DFT (r2SCAN) gives TlPb2F5 in I4/mcm a magnetic moment of 0.00 μB per atom.
hybrid DFT (HSE06) gives PdTlCsF6 in F-43m, #216 a computed least direct gap of 3.54 eV.
hybrid DFT (HSE06) gives GaFeCs2S4 in C2, #5 a computed least direct gap of 2.96 eV.
r2SCAN+rVV10 predicts that Ni5U2O12 in R-3 has a density of 7.75 g/cm³, an energy above competing phases of 50 meV/atom, a cohesive energy of 5.74 eV/atom and a states at Fermi level of 0.05 per eV per atom.
hybrid DFT (HSE06) predicts that BeNaF3 in Pnma, #62 has a computed band gap of 8.77 eV.
DFT (r2SCAN) gives NaAgAs2S4 in P1 a computed band gap of 0.63 eV.
r2SCAN+rVV10 gives LuTlS2 in P6_3/mmc, #194 an energy to give off solid S of 1.85 eV per atom and a mass that the first step gives off as S of 3.6 %.
r2SCAN+rVV10 predicts that Co2Na2S2Cl in I4/mmm, #139 (remark: the magnetic order is undecided) has a magnetic moment of 0.71 μB per atom.
DFT (r2SCAN) gives LaEuO2I2 in Pmma a volume of 26.7 Å³ per atom.
r2SCAN+U gives MnLiPO4 in I-4, #82 a computed band gap of 4.19 eV.
an optimally tuned hybrid (PBE-based, with a spin-orbit correction) gives TlVF6 in R-3 a computed excess of the least direct gap over the band gap, by the optimally tuned hybrid of 0.00 eV.
r2SCAN+rVV10 predicts that ZnBi2B2O7 in P-42_1m, #113 has a volume of 11.4 Å³ per atom. In experiments on ZnBi2B2O7 (Pba2), the volume is 12.13 Å³/atom (293 K, diffraction).
DFT (r2SCAN) predicts that Os3Zr5C in P4/mmm, #123 has a magnetic moment of 0.00 μB per atom.
r2SCAN+rVV10 predicts that AuRb2ICl3 in Cmmm, #65 has a formation energy of -1.38 eV per atom.
r2SCAN+rVV10 gives InSeI in P3m1 a formation energy of -0.62 eV per atom.
DFT (PBE) predicts that Pt2YSi2 in P4/nmm, #129 has a formation energy of -1.09 eV per atom.
DFT (r2SCAN) predicts that Rb2Fe4O7 in P-31m has a density of 5.10 g/cm³ and a cohesive energy of 4.80 eV/atom.
hybrid DFT (HSE06) gives Zn3LuCsSe5 in R3m, #160 a computed band gap of 2.51 eV.
hybrid DFT (HSE06) gives TaMg2N3 in Cmc2_1, #36 a computed least direct gap of 4.39 eV, a density of 5.71 g/cm³ and an energy above competing phases of 54 meV/atom.
DFT (PBE) predicts that SnAg2La in Fm-3m, #225 has a density of 8.23 g/cm³, a cohesive energy of 3.53 eV/atom and a states at Fermi level of 0.47 per eV per atom.
r2SCAN+rVV10 gives Bi2AuSm in P4/nmm, #129 (remark: 4f moments left out) a magnetic moment of 0.00 μB per atom.
DFT (r2SCAN) gives Cu4Pt3Pd4 in R-3m, #166 a centre of the filled Cu d states of -2.27 eV.
r2SCAN+rVV10 predicts that Bi2O3 in C2/m, #12 has a volume of 16.8 Å³ per atom. Experiment gives Bi2O3 (P-421c) a volume of 16.91 Å³/atom (diffraction).
r2SCAN+U gives FeLu2O4 in I4_1/amd, #141 a volume of 13.7 Å³ per atom.
r2SCAN+rVV10 gives TiRbCl3 in P6_3/mmc, #194 a density of 3.13 g/cm³, an energy above competing phases of -36 meV/atom and a cohesive energy of 4.03 eV/atom.
r2SCAN+U+rVV10 gives MoCs2Cl6 in Fm-3m, #225 a volume of 29.4 Å³ per atom. As measured, it has a volume of 29.58 Å³/atom (293 K, diffraction).
r2SCANh gives Nb3Hf4Lu3O20 in P-1, #2 a formation energy of -3.58 eV per atom.
DFT (r2SCAN) predicts that Cr4FeCuS8 in F-43m, #216 has a computed band gap of 0.28 eV.
DFT (r2SCAN) predicts that KVNiAs2 in P4/nmm has a formation energy of -0.51 eV per atom.
r2SCAN+U gives Fe4O10B3 in P1, #1 a density of 3.49 g/cm³.
r2SCAN+rVV10 gives Co7O12 in R3 a volume of 8.6 Å³ per atom.
DFT (PBE) gives Gd2CSe in P6_3/mmc, #194 a magnetic moment of 3.50 μB per atom.